{"formula": "BaSrTiSnO6", "sg": "F-43m", "xc": "WC", "mean atomic volume [Å3/atom]": 13}
{"formula": "M-yttrium orthotantalate", "sg": "C2/c", "xc": "SOGGA11", "mean atomic volume [Å3/atom]": 13, "experiment": "YTaO4 (P2/c): volume 12.22 Å³/atom (diffraction)"}
{"formula": "PtAu5Ag4", "sg": "P4/mmm", "case": "(110)-oriented surface, 8.1 Å film", "xc": "EAM (force field)", "surface energy γ [J/m2]": 1.1}
{"formula": "α-tin(II) selenide", "case": "2D form, 3 layers", "xc": "LDA", "IP [eV]": 4.8, "experiment": "SnSe (orthorhombic (GeS-type, Pnma)): ionisation energy 4.92 eV ((100) face, XPS secondary cut-off)"}
{"formula": "Al6PAs5", "sg": "Cm", "case": "(010) surface, 18.0 Å film", "xc": "PBEsol", "electron affinity (EA) [eV]": 4.5}
{"formula": "Pd3Te", "case": "(110) thin film, about 14 Å thick", "xc": "PBEsol", "length of lattice vector a [Å]": 5.185, "unit-cell edge length b [Å]": 14.43, "average nearest-neighbor distance [Å]": 2.611, "vertical height h between the lowest and highest atoms [Å]": 12.44}
{"formula": "Ca4MgGa3", "sg": "P4/mmm", "case": "substitutional Hg impurity at the Ga site (site 1 of 3), 1 in 12", "xc": "PBEsol", "N(E) within ~0.4 eV of E_F [states/eV per atom]": 0.491}
{"formula": "Sr2CuS2O", "sg": "Immm", "xc": "vdW-DF-C09", "formation energy [eV per atom]": -1.9}
{"formula": "Mg2HfIn", "sg": "P4/mmm", "case": "neutral In self-interstitial, 32-atom cell, from the pure elements", "xc": "OFR2", "remark": "doubtful: it includes the strain energy of another functional's geometry", "ΔE_f [eV]": 1.9}
{"formula": "TiPtSi2", "sg": "Pmn21", "xc": "r2SCAN", "length of lattice vector a [Å]": 3.989, "unit-cell edge length b [Å]": 5.658, "c [Å]": 5.089, "D_calc [g cm⁻³]": 8.649, "average nearest-neighbor distance [Å]": 2.543, "shortest interatomic distance d_min [Å]": 2.513}
{"formula": "InSbSnS", "sg": "R3m", "case": "(11-20)-oriented surface, 9.5 Å film", "xc": "optB86b-vdW", "electron affinity (EA) [eV]": 4.1}
{"formula": "AuSn3Sb", "sg": "P21/c", "case": "(100)-oriented surface, 9.6 Å film", "xc": "r2SCAN", "remark": "doubtful: it includes the strain energy of another functional's geometry", "surface energy γ [J/m2]": 0.4}
{"formula": "Cu2HgSiSSe3", "sg": "Cm", "case": "(010)-oriented surface, 4.0 Å film", "xc": "HSE06", "IP [eV]": 6.1}
{"formula": "AlBNP", "sg": "R3m", "case": "neutral missing B atom, 64-atom cell", "xc": "HSE06+D3(BJ)", "calculated energy of the lowest unoccupied state relative to the highest occupied state [eV]": 0.000}
{"formula": "Ti3MoSi4", "sg": "Cmc21", "case": "(010) surface, 9.9 Å film", "xc": "WC", "N(E) within ~0.2 eV of E_F [states/eV per atom]": 0.765}
{"formula": "BaPtZn", "sg": "P63/mmc", "case": "Al substituting for Zn, 25% Al", "xc": "r2SCAN+SOC", "N(E) within ~0.4 eV of E_F [states/eV per atom]": 0.495}